Calculated properties

Crystal  Space group  System  Method  Volume per atom [Å3/atom]  observed
AlGa₂NAs₂  P3m1  -  DFT (LDA)  18  -
Sc2GaN3  Immm  +1.2% uniaxial strain along [100]  PET-OMat-S (machine-learned potential)  11  -
AlBaGe  P6̄m2  (0001) in-plane biaxial strain of +2.25%  PET-OMAD-S (machine-learned potential)  28  -
ZnO (zinc oxide)  F4̄3m  -  r²SCAN+D3(BJ)-ATM+SOC  12  ZnO (P63mc): volume = 11.90 Å³/atom (298 K, diffraction)